Computed values

crystal  symmetry  system  functional  volume [Å³/atom]  lab value
rhombohedral NiSnF<sub>6</sub>  #148  at p = 10 GPa  MS-PBEl  11  NiSnF6 (R-3) at ambient pressure: volume 13.18 Å³/atom (diffraction)
orthorhombic Mg<sub>4</sub>SeTe<sub>3</sub>  #65  -  GAM  26  -
cubic La<sub>3</sub>SnO  #221  (001) biaxial strain, ε = -0.8%  AM05  25  -
Li3RhO4  Cmmm  +2% biaxial strain in the (010) plane  PET-OMat-S (machine-learned potential)  9  -